Calculated properties

Formula & Space group & Case & Theory & Remark & Calculated band gap [eV] & measured \\
\hline
monoclinic Ti$_2$NbAl$_9$ & No. 12 & ε$_{biax}$ = +1% in the (001) plane & r2SCAN & - & 0.00 & - \\
tetragonal MgHg$_2$Be$_2$Se$_5$ & No. 119 & - & r2SCAN & - & 1.21 & - \\
Ge2Si3C7 & Amm2 & at 3 GPa & HSE06 & - & 0.00 & - \\
monoclinic cesium bisulfide & No. 11 & - & HISS & - & 4.69 & - \\
ZrTaSTe3 & P3m1 & -1.5% biaxial strain in the (0001) plane & r²SCAN+rVV10 & - & 0.00 & - \\
demicheleite-(Br) (BiSBr) & Pnma & +3.6% biaxial strain in the (010) plane & r²SCAN+D3(BJ) & - & 2.44 & unstrained BiSBr (Pnma): band gap 1.95 eV (experimental value quoted from Springer Materials) \\
Cs2Rb2HgSb2 & R-3m & +2% biaxial strain in the (0001) plane, other dimensions held & HSE06 & - & 1.20 & - \\
monoclinic C$_2$H$_4$N$_2$S$_2$ & No. 14 & under 4 GPa pressure & vdW-DF-cx & - & 1.84 & - \\
orthorhombic CdSnSeTe & No. 38 & - & r²SCAN+rVV10 & - & 0.00 & - \\
orthorhombic SmYCo & No. 71 & ε$_{biax}$ = +1% in the (100) plane & SOGGA & doubtful & 0.00 & - \\
trigonal Pt$_5$Co$_2$SiGe$_3$ & No. 156 & - & PBEsol & - & 0.00 & - \\
rhombohedral ZrNbO$_4$ & No. 166 & under uniaxial strain of +2% in the [0001] direction & WC & - & 0.00 & - \\
cubic KYHfTiO$_6$ & No. 216 & under 8 GPa pressure & GW (G0W0 from HSE06) & - & 4.42 & - \\
tetragonal Pd$_2$CoNiGe$_2$ & No. 115 & - & WC & - & 0.00 & - \\
wurtzite magnesium monosulfide & - & - & GW (G0W0 from r²SCAN) & - & 5.49 & - \\
tetragonal Nb$_5$CrMn$_4$ & No. 123 & - & r2SCAN & - & 0.00 & - \\
triclinic C$_{34}$H$_{54}$Se$_2$ & No. 2 & - & HSE06+D3 & - & 3.46 & - \\
InB3NP3 & Pm & at 12 GPa & HSEsol & - & 0.00 & - \\
rhombohedral NaAlS$_2$ & No. 166 & in the AgAlS$_2$ lattice & PBEsol & - & 1.71 & - \\
cubic Cr$_2$Ir & No. 227 & ε$_{biax}$ = -0.5% in the (001) plane & TM & - & 0.00 & - \\
rhombohedral Y$_3$Fe$_2$Co$_6$Ni & No. 166 & - & r2SCAN & - & 0.00 & - \\
CdSiO3 & P21/c & +2% uniaxial strain along [010], other dimensions held & PBEsol+D3 & - & 2.58 & unstrained CdSiO3 (P21/c): band gap 5.1 eV (powder, 10 K, synchrotron UV-VUV luminescence excitation edge) \\
trigonal Ti$_2$CrRuN$_4$ & No. 156 & in the Mo$_2$CrRuN$_4$ lattice & PBEsol & - & 0.00 & - \\
tetragonal zirconium titanate & No. 113 & - & HSE06 & - & 3.91 & ZrTiO4 (alloy, Pbcn): band gap 3.65 eV (diffuse reflectance at room temperature) \\